Simulation summary

PET-OMAD-S (machine-learned potential) gives stishovite (SiO2) (P42/mnm) an elastic constant C44 of 236.2 GPa, a Poisson's ratio (Hill average) of 0.209, a longitudinal speed of sound in a polycrystal of 11.42 km/s, a transverse speed of sound in a polycrystal of 6.923 km/s and an elastic Debye temperature of 1145 K. In the lab, it shows a C44 of 252 GPa (stishovite (rutile structure), 298 K), a Poisson's ratio of 0.217 (single crystal, Hill average of measured single-crystal constants), a longitudinal speed of sound of 11.771 km/s (stishovite, single crystal, 298 K, Hill average from single-crystal constants, Brillouin scattering), a transverse speed of sound of 7.405 km/s (stishovite, single crystal, 298 K, Hill average from single-crystal constants, Brillouin scattering) and a Debye temperature of 1217 K (stishovite, 298 K, from elastic constants, from room-temperature elastic moduli). PET-OMat-S (machine-learned potential) gives CaCu2SiP (I4mm) an elastic constant C44 of 68.86 GPa, a Poisson's ratio (Hill average) of 0.243, a longitudinal speed of sound in a polycrystal of 5.960 km/s, a transverse speed of sound in a polycrystal of 3.474 km/s and an elastic Debye temperature of 456.5 K. MACE-MPA-0 (machine-learned potential) predicts that TaRuNiAl (P4mm) (remark: doubtful: it relaxed to a cell whose proportions differ from the given one's by over 8%) has an elastic constant C44 of 86.82 GPa, a Poisson's ratio (Hill average) of 0.334, a longitudinal speed of sound in a polycrystal of 5.322 km/s, a transverse speed of sound in a polycrystal of 2.654 km/s and an elastic Debye temperature of 367.2 K. PET-OMat-S (machine-learned potential) predicts that TiAuAg2 (I4/mmm) has an elastic constant C44 of 65.31 GPa, a Poisson's ratio (Hill average) of 0.355, a longitudinal speed of sound in a polycrystal of 3.927 km/s, a transverse speed of sound in a polycrystal of 1.862 km/s and an elastic Debye temperature of 241.5 K. rVV10 predicts that Hf2TiSe6 (R-3) has an elastic constant C44 of 11.67 GPa and a Poisson's ratio (Hill average) of 0.240. PET-OMAD-S (machine-learned potential) predicts that aluminum arsenide (P42/mnm) has an elastic constant C44 of 29.55 GPa, a Poisson's ratio (Hill average) of 0.375 and a Vickers hardness (empirical estimate) of 2.550 GPa. In experiments on AlAs (F-43m), the Knoop hardness is 5 GPa. In experiments on AlAs (zincblende, F-43m), the Poisson's ratio is 0.3. PET-OMat-S (machine-learned potential) predicts that TiNi2P2 (I4/mmm) has an elastic constant C44 of 30.25 GPa, a Poisson's ratio (Hill average) of 0.379, a longitudinal speed of sound in a polycrystal of 6.350 km/s, a transverse speed of sound in a polycrystal of 2.807 km/s and an elastic Debye temperature of 408.1 K. PET-MAD-S 1.6 (machine-learned potential) gives YInW2O8 (P-3m1) an elastic constant C44 of 8.78 GPa, a Poisson's ratio (Hill average) of 0.347, a longitudinal speed of sound in a polycrystal of 3.265 km/s, a transverse speed of sound in a polycrystal of 1.580 km/s and an elastic Debye temperature of 197.0 K. PET-MAD-S 1.6 (machine-learned potential) predicts that TiVTa6 (P4/mmm) has an elastic constant C44 of 53.99 GPa, a Poisson's ratio (Hill average) of 0.367, a longitudinal speed of sound in a polycrystal of 3.694 km/s, a transverse speed of sound in a polycrystal of 1.692 km/s and an elastic Debye temperature of 218.8 K. DFT-PBEsol gives LaSc2N (R-3m) an elastic constant C44 of 3.14 GPa, a Drude plasma energy (mean over directions) of 4.432 eV, a Drude plasma energy (in the basal plane) of 5.181 eV, a Drude plasma energy (along c) of 2.292 eV, a resistivity times mean free path, ρλ (mean over directions) of 9.527 10⁻¹⁶ Ω m² and a resistivity times mean free path, ρλ (in the basal plane) of 7.218 10⁻¹⁶ Ω m². PET-MAD-S 1.6 (machine-learned potential) gives Cu2PtIn (I4/mmm) an elastic constant C44 of 71.96 GPa, a Poisson's ratio (Hill average) of 0.332, a longitudinal speed of sound in a polycrystal of 4.152 km/s, a transverse speed of sound in a polycrystal of 2.083 km/s and an elastic Debye temperature of 284.5 K. SevenNet-l3i5 (machine-learned potential) gives LuLi5F8 (I-4m2) an elastic constant C44 of 32.18 GPa, a Poisson's ratio (Hill average) of 0.287, a longitudinal speed of sound in a polycrystal of 5.267 km/s, a transverse speed of sound in a polycrystal of 2.877 km/s and an elastic Debye temperature of 442.6 K. PET-OMAD-S (machine-learned potential) predicts that CaPd2Ag4 (I4/mmm) has an elastic constant C44 of 27.92 GPa, a Poisson's ratio (Hill average) of 0.357, a longitudinal speed of sound in a polycrystal of 4.069 km/s, a transverse speed of sound in a polycrystal of 1.921 km/s and an elastic Debye temperature of 245.8 K. DFT-r2SCAN predicts that AgSn3 (P4/mmm) has an elastic constant C44 of 1.83 GPa, a Drude plasma energy (mean over directions) of 8.798 eV, a Drude plasma energy (in the basal plane) of 8.905 eV, a Drude plasma energy (along c) of 8.580 eV, a resistivity times mean free path, ρλ (mean over directions) of 8.425 10⁻¹⁶ Ω m² and a resistivity times mean free path, ρλ (in the basal plane) of 8.553 10⁻¹⁶ Ω m². PET-OMat-S (machine-learned potential) predicts that CaNiMnGe2 (I-4m2) has an elastic constant C44 of 48.80 GPa, a Poisson's ratio (Hill average) of 0.247, a longitudinal speed of sound in a polycrystal of 4.605 km/s, a transverse speed of sound in a polycrystal of 2.668 km/s and an elastic Debye temperature of 341.2 K. SevenNet-0 (machine-learned potential) predicts that TiMoNi (I4mm) has an elastic constant C44 of 24.51 GPa, a Poisson's ratio (Hill average) of 0.464, a longitudinal speed of sound in a polycrystal of 4.852 km/s, a transverse speed of sound in a polycrystal of 1.256 km/s and an elastic Debye temperature of 176.3 K. HISS gives LiFeF4 (I-4) an elastic constant C44 of 5.46 GPa, a largest spin moment on one atom of 4.129 μB, a Poisson's ratio (Hill average) of 0.233, a longitudinal speed of sound in a polycrystal of 2.955 km/s, a transverse speed of sound in a polycrystal of 1.744 km/s and an elastic Debye temperature of 196.5 K. DFT-HSE06 gives Sn3Pb2Si3 (P3m1) an elastic constant C44 of 26.63 GPa, a Poisson's ratio (Hill average) of 0.240, a longitudinal speed of sound in a polycrystal of 3.967 km/s, a transverse speed of sound in a polycrystal of 2.321 km/s and an elastic Debye temperature of 245.8 K. PET-MAD-S 1.6 (machine-learned potential) predicts that ordered AlAs0.8Sb0.2 (I-4m2) has an elastic constant C44 of 48.97 GPa, a Poisson's ratio (Hill average) of 0.258, a Vickers hardness (empirical estimate) of 5.597 GPa, a longitudinal speed of sound in a polycrystal of 5.450 km/s, a transverse speed of sound in a polycrystal of 3.113 km/s and an elastic Debye temperature of 356.3 K. DFT-PBEsol gives YCuSe2 (R-3m) an elastic constant C44 of -0.88 GPa. MACE-MPA-0 (machine-learned potential) gives Hf2GaO (R3m) (remark: doubtful: it relaxed to a cell whose proportions differ from the given one's by over 8%) an elastic constant C44 of 81.71 GPa, a Poisson's ratio (Hill average) of 0.331, a longitudinal speed of sound in a polycrystal of 4.194 km/s, a transverse speed of sound in a polycrystal of 2.108 km/s and an elastic Debye temperature of 280.7 K. PET-OMAD-S+D3(BJ) (machine-learned potential) gives KSbS2 (P-3m1) an elastic constant C44 of 28.56 GPa, a Poisson's ratio (Hill average) of 0.278, a longitudinal speed of sound in a polycrystal of 4.473 km/s, a transverse speed of sound in a polycrystal of 2.479 km/s and an elastic Debye temperature of 283.2 K. SevenNet-l3i5 (machine-learned potential) gives ScIn3O6 (P-6m2) an elastic constant C44 of 57.08 GPa, a Poisson's ratio (Hill average) of 0.340, a longitudinal speed of sound in a polycrystal of 5.996 km/s, a transverse speed of sound in a polycrystal of 2.955 km/s and an elastic Debye temperature of 413.3 K. Stillinger-Weber (force field) gives Hg3S2Te (R3m) an elastic constant C44 of 17.67 GPa, a Poisson's ratio (Hill average) of 0.357, a longitudinal speed of sound in a polycrystal of 3.154 km/s, a transverse speed of sound in a polycrystal of 1.486 km/s and an elastic Debye temperature of 164.8 K.